How well do first-principles methods describe Cu2In2O5 (Pna21)?

Volume: calculated: r2SCAN+U 11.91 Å³/atom; HSE06 11.9 Å³/atom; r²SCAN 11.91 Å³/atom; r2SCAN+U+rVV10 11.78 Å³/atom | lab: 11.85 Å³/atom (diffraction)